Se [Pm-3m] | r²SCAN+rVV10 | volume 22.0 Å³ per atom [experimental value: Se (P21/c): volume = 29.25 Å³/atom (150 K, diffraction)]
TbFe6Ga6 [Immm] | PBE | volume 14.3 Å³ per atom
cubic BaTiO3 [Pm-3m, No. 221] | PBEsol | volume 12.7 Å³ per atom [experimental value: volume = 13.14 Å³/atom (298 K, diffraction)]
Pt-Au compound PtAu [Pm-3m, No. 221] | LDA | volume 15.7 Å³ per atom
NaLiTa2O6 (sodium lithium tantalum oxide) [R32, No. 155], +4.5% uniaxial strain along [1-100] | PBE | volume 11.9 Å³ per atom
InAl2P3 (indium aluminum phosphide) [P3m1, No. 156] | WC | volume 22.2 Å³ per atom
Ba2TaZrO6 (barium tantalum zirconium oxide) [P4/mmm, No. 123] | CHGNet 0.3.0 (machine-learned potential) | volume 14.8 Å³ per atom
GeSb2Se4 [I-4m2] | revPBE | volume 28.1 Å³ per atom
NaLiTaNbO6 [R3], +1% uniaxial strain along [1-100] | PET-MAD-S 1.6 (machine-learned potential) | volume 11.4 Å³ per atom
theta-CuGa2, +1.5% biaxial strain in the (001) plane | r2SCAN | volume 15.5 Å³ per atom [experimental value: unstrained CuGa2 (P4/mmm): volume = 15.59 Å³/atom (diffraction)]
MoPt2-type VPt2 [Immm, No. 71] | MACE-MPA-0 (machine-learned potential) | volume 14.7 Å³ per atom [experimental value: volume = 14.39 Å³/atom (diffraction)]
Ni [I4/mmm] | EAM (force field) | volume 10.9 Å³ per atom [experimental value: Ni (Fm-3m): volume = 10.94 Å³/atom (diffraction)]
Hg2PF [R3m, No. 160], at 1.5 GPa | PBE | volume 24.0 Å³ per atom
rocksalt PbSe, at 1 GPa | r²SCAN+rVV10 | volume 28.5 Å³ per atom [experimental value: PbSe (Fm-3m) at ambient pressure: volume = 28.45 Å³/atom (120 K, diffraction)]
Mg3Zn3S5Te [P3m1, No. 156] | PET-OMAD-S (machine-learned potential) | volume 22.3 Å³ per atom
NaP2BiSe6 [P21], -0.5% biaxial strain in the (001) plane | MACE-MPA-0 (machine-learned potential) | volume 27.1 Å³ per atom
Ta3O2 (tantalum oxide) [Aem2, No. 39] | PBE | volume 14.5 Å³ per atom
BiVSe4 (bismuth vanadium selenide) [Cm, No. 8], at 2 GPa | PBE+D3(BJ) | volume 22.2 Å³ per atom
arsenopyrite FeAsS | PBE (remark: doubtful) | volume 14.5 Å³ per atom [experimental value: volume = 14.62 Å³/atom (diffraction)]
spinel MgGa2O4 [Fd-3m, No. 227] | PBE | volume 10.9 Å³ per atom
Rh-Cu-Al compound RhCu2Al6 [C2/m, No. 12], at 5 GPa | r2SCAN | volume 15.6 Å³ per atom
In5AlN6 [Cm], +2.25% uniaxial strain along [100] | LDA | volume 14.5 Å³ per atom
W2MoTaN4 [P3m1] | PBEsol | volume 10.1 Å³ per atom
InGa5Al2N8 (indium gallium aluminum nitride) [I-4m2, No. 119], +0.5% biaxial strain in the (001) plane | MACE-MPA-0+D3(BJ) (machine-learned potential) | volume 11.7 Å³ per atom
K2SbNbO6 [Pmm2, No. 25], -2% biaxial strain in the (100) plane | PET-OMat-S (machine-learned potential) | volume 12.8 Å³ per atom
SnGe3 [P63mc], +3% uniaxial strain along [0001] | PBE | volume 27.5 Å³ per atom
WZ GaAs | LDA | volume 22.1 Å³ per atom [experimental value: GaAs (F-43m): volume = 22.59 Å³/atom (diffraction)]
ScIn4GaN6 (scandium indium gallium nitride) [C2/m, No. 12], -2.4% biaxial strain in the (001) plane | MACE-MPA-0 (machine-learned potential) | volume 12.0 Å³ per atom
Sb2AsPO10 [C2, No. 5], +1.5% uniaxial strain along [001] | PBE | volume 13.7 Å³ per atom
ZrPtSi (zirconium platinum silicide) [P4_222, No. 93], +1% uniaxial strain along [100] | PET-OMAD-S (machine-learned potential) | volume 19.0 Å³ per atom [experimental value: unstrained ZrPtSi (Pnma): volume = 16.17 Å³/atom (295 K, diffraction)]
RuMo [Cmmm] | r2SCAN | volume 14.7 Å³ per atom
InAu3O2 (indium gold oxide) [Pmma, No. 51] | MACE-MPA-0 (machine-learned potential) (remark: doubtful: it relaxed to a cell whose proportions differ from the given one's by over 8%) | volume 19.1 Å³ per atom